First-principles data

Q: What does r²SCAN give for tetragonal intermetallic Cu15Al4 (P4/mmm) ((001) in-plane biaxial strain of +4.5%, no out-of-plane cell relaxation)?
A: The mean distance to the nearest neighbour is 2.593 Å, the shortest distance from Cu to its first shell of neighbours is 2.500 Å and the longest distance from Cu to its first shell of neighbours is 2.669 Å.

Q: What does rev-vdW-DF2 give for tetragonal cadmium tin telluride (CdSnTe2) (P4mm)?
A: The density is 6.305 g/cm³, the mean distance to the nearest neighbour is 2.968 Å, the lattice constant a is 5.612 Å, the lattice constant c is 4.067 Å and the mean distance from the Te site to its 4 nearest neighbours is 3.035 Å.

Task: estimate the GFN1-xTB (tight binding) result for CuBr-V (under 6 GPa).
Answer: computed band gap 0.94 eV
Experiment gives CuBr (zincblende, F-43m) at ambient pressure a band gap of 2.99 eV.

Q: What does PBEsol give for monoclinic tantalum vanadium oxide (TaVO5) (P2_1/m) (-1.5% (010) biaxial strain)?
A: The hole mass (harmonic mean over directions) is 2.274 m_e, the energy relative to the unstrained cell is 6.083 meV/atom and the mean in-plane stress, positive in tension is -5.185 GPa.

Q: What does SevenNet-l3i5+D3(BJ) (machine-learned potential) give for trigonal ordered In0.25Ga0.75S (P3m1)?
A: The shear modulus (Hill average) is 12.84 GPa, the Young's modulus (Hill average) is 34.07 GPa, the elastic constant C11 is 89.13 GPa, the elastic constant C12 is 39.71 GPa, the elastic constant C13 is 8.51 GPa and the elastic constant C33 is 40.41 GPa.

Task: estimate the PW91 result for rhombohedral BaTiO3 (R3m) (-4.5% uniaxial strain along [0001]).
Answer: computed band gap 2.19 eV
Measurements on unstrained BaTiO3 (tetragonal, P4mm) find a band gap of 3.26 eV (298 K).

Task: estimate the MS2 result for orthorhombic nickel silver copper germanide (Ni3AgCu2Ge2) (Pmm2) (using the Ni3AgCu2Sn2 cell parameters).
Answer: density of states within about 0.2 eV of the Fermi level 0.813 states/eV per atom

Task: estimate the SevenNet-0+D3(BJ) (machine-learned potential) result for trigonal WSTe (P-3m1) (-2.25% (0001) biaxial strain).
Answer: energy relative to the unstrained cell 12.04 meV/atom and mean in-plane stress, positive in tension -4.702 GPa

Task: estimate the r²SCAN+D3(BJ) result for trigonal ordered AlSe0.75S0.25 (P3m1).
Answer: lattice constant a 3.693 Å, lattice constant c 16.29 Å, density 3.253 g/cm³, mean distance to the nearest neighbour 2.407 Å, shortest distance from Al to its first shell of neighbours 2.344 Å and longest distance from Al to its first shell of neighbours 2.574 Å

Q: What does PBEsol give for rhombohedral intermetallic Nb2W2Mo3 (R3m)?
A: The formation energy is 0.35 eV/atom.

Q: What does r²SCAN+D3(BJ) give for zinc-blende GaN (F-43m) ([111] axis strained by +3%, remaining dimensions unchanged)?
A: The energy relative to the unstrained cell is 13.13 meV/atom and the uniaxial stress, positive in tension is 12.14 GPa.

Task: estimate the PET-OMAD-S+D3(BJ) (machine-learned potential) result for Ga3AlP2As2 (Pm) (-1.6% biaxial strain in the (001) plane).
Answer: energy relative to the unstrained cell 5.278 meV/atom and mean in-plane stress, positive in tension -2.583 GPa

Task: estimate the LDA result for B6AsSb5 (P3m1).
Answer: formation energy 0.35 eV/atom

Task: estimate the PW91 result for orthorhombic V2W2CN3 (Pmm2) (+1% (001) biaxial strain).
Answer: density of states within about 0.2 eV of the Fermi level 0.315 states/eV per atom, energy relative to the unstrained cell 4.739 meV/atom and mean in-plane stress, positive in tension 7.656 GPa

Task: estimate the GFN1-xTB (tight binding) result for TiSi7C8 (P3m1).
Answer: hole mass (harmonic mean over directions) 1.313 m_e

Q: What does r²SCAN give for rhombohedral Al4C3 (R-3m) (+3.6% (11-20) biaxial strain) (remark: doubtful)?
A: The hole mass (harmonic mean over directions) is 0.638 m_e.

Q: What does PET-OMat-S (machine-learned potential) give for Mg2CdSn2S5 (I4/mmm)?
A: The bulk modulus is 54 GPa.

Task: estimate the r²SCAN result for hexagonal rubidium magnesium nickel fluoride (Rb3MgNi2F9) (P6_3/mmc).
Answer: largest spin moment on one atom 1.760 μB

Q: What does rigid-ion Morse (force field) give for monoclinic ordered Mg0.6Zn0.4O (C2/m) (under uniaxial strain of -1.5% in the [001] direction)?
A: The energy relative to the unstrained cell is 1.805 meV/atom and the uniaxial stress, positive in tension is -4.101 GPa.

Q: What does MACE-MPA-0+D3(BJ) (machine-learned potential) give for PbZnSSe (P3m1) (+1.5% uniaxial strain along [1-100])?
A: The energy relative to the unstrained cell is 0.691 meV/atom and the uniaxial stress, positive in tension is 0.594 GPa.

Q: What does HSE06@PBE give for trigonal ordered WS0.75Se1.25 (P3m1) (P3m1 configuration, 25% heteroatomic pairs)?
A: The computed band gap is 1.02 eV.

Task: estimate the SevenNet-0 (machine-learned potential) result for HfN (F-43m).
Answer: volume 14.8 Å³/atom
When HfN (Fm-3m) is measured, the volume is 11.53 Å³/atom (diffraction).

Task: estimate the r²SCAN+rVV10 result for monoclinic vanadium tantalum niobium oxide (V2TaNbO8) (Pm) (AFM, alternating (010) planes).
Answer: magnetic moment 0.00 μB/atom

Task: estimate the PW91 result for trigonal gallium aluminum nitride (Ga2AlN3) (P3m1).
Answer: hole mass (harmonic mean over directions) 0.610 m_e

Q: What does PBE+U give for rhombohedral potassium manganese zinc fluoride (K4MnZn3F12) (R-3m)?
A: The volume is 15.4 Å³/atom.

Task: estimate the PBE result for hexagonal tantalum niobium nitride (TaNb2N3) (P-6m2).
Answer: density of states within about 0.2 eV of the Fermi level 0.100 states/eV per atom

Task: estimate the r²SCAN result for orthorhombic cadmium vanadium oxide (CdVO3) (Cmcm) (Cmc21 symmetry before relaxation).
Answer: largest spin moment on one atom 1.021 μB and energy relative to the Cmcm structure 0.00 meV/atom

Q: What does PBEsol give for 2H-ZnSe?
A: The density is 5.345 g/cm³, the mean distance to the nearest neighbour is 2.441 Å, the lattice constant a is 3.980 Å, the lattice constant c is 6.540 Å and the mean distance from the Zn site to its 4 nearest neighbours is 2.442 Å.
Experiment gives it a density of 5.266 g/cm³ (wurtzite) and a = 3.98, c = 6.53 Å (wurtzite).

Q: What does HSEsol give for TiSn2S2Se4 (P3m1) (remark: doubtful: the step to a band edge, which was taken from another method's bands, may not hold here)?
A: The computed smallest direct gap is 0.852 eV.

Q: What does PBE give for monoclinic ordered NiSi0.75Ge0.25 (Pm)?
A: The formation energy is -0.45 eV/atom.

Task: estimate the PBE result for tetragonal barium zirconium titanium oxide (Ba2ZrTiO6) (P4/mmm) (-1.5% (001) biaxial strain).
Answer: strain normal to the (001) plane 0.996 %

Task: estimate the HSE06@PBE result for a sheet of SnBiInTe4 (+0.75% biaxial strain in its plane).
Answer: computed smallest direct gap 1.010 eV